Simulation summary

Compound  Space group  System  experiment  Functional  Remark  Result
Li$_{2}$CdSiS$_{4}$  I$\bar{4}$  -  -  PET-OMAD-S+D3(BJ) (machine-learned potential)  -  K$_{0}$ 47 GPa
WRu$_{2}$Zn  P4/mmm  -  -  DFT (r2SCAN)  -  atomic volume 14 Å³ per atom
barium lanthanum ruthenium oxide (Ba2LaRuO6)  R-3  -  Ba2LaRuO6 (P-1): ordered moment = 1.96 μB (powder, for Ru, neutron diffraction)  DFT (r2SCAN)  not the ground state  maximum atom-resolved spin moment 1.820 Bohr magnetons
LiSn$_{2}$Cl$_{5}$  P1  -  -  MS-PBEl  -  computed E$_{gap}$ 2.7 eV
CoO8Cl2  -  S substituting for Cl in a sheet, 1 in 6  -  DFT (r2SCAN)  doubtful  EA 7.6 eV
ScAlO3 perovskite  Pnma  Ba substituting for Sc, 1 in 8  -  hybrid DFT (HSE06)  doubtful: two programs disagree under PBEsol  ΔE$_{sub}$ 7.5 eV
MoSeTe  Pnnm  atomically thin sheet, 2 layers  -  r2SCAN+D3(BJ)  -  ionisation energy 5.1 eV
Mg$_{3}$Y$_{2}$Co$_{2}$(100) surface  Cmmm  5.6 Å film  -  HISS  -  workfunction 3.5 eV
TiCoNiZn  I$\bar{4}$m2  -  -  DFT-PBEsol  -  lowest q = 0 optical phonon frequency ν$_{opt}$ (minus sign if imaginary) 187.0 1/cm
HfCu$_{2}$Al  P6$_{3}$/mmc  Ge at the Al position, 1 in 8  -  DFT-PBEsol  -  ΔE$_{sub}$ 0.1 eV
Sb2AsTeSe  C2/m  -  -  r2SCAN+D3(BJ)  -  electronic DOS in a window of about ±0.4 eV centered on the Fermi energy 0.147 states/eV per atom; mixing enthalpy with respect to C2/m Sb$_{2}$AsTe$_{2}$ and C2/m Sb$_{2}$AsSe$_{2}$ 15.96 meV per atom
Sr$_{2}$CrN$_{3}$  P$\bar{1}$  -  -  PBEsol+DMFT  -  maximum PM-phase persistent d-shell moment 0.063 Bohr magnetons; largest unscreened (instantaneous) d-shell local moment 1.722 Bohr magnetons
ScV$_{2}$B$_{6}$  P6/mmm  neutral B self-interstitial, 27-atom cell  -  DFT-PBEsol  -  electronic DOS in a window of about ±0.4 eV centered on the Fermi energy 0.324 states/eV per atom
hexagonal Sb2Te  P-3m1  -  -  hybrid DFT (HSE06)  -  electronic DOS in a window of about ±0.4 eV centered on the Fermi energy 0.098 states/eV per atom
InGa$_{2}$P$_{3}$  R3  -  -  hybrid DFT (HSE06)  -  cell length a 6.846 Å; lattice parameter c 19.54 Å
MgRhZn  I4mm  -  -  r2SCAN+SOC  -  electronic DOS in a window of about ±0.4 eV centered on the Fermi energy 0.272 states/eV per atom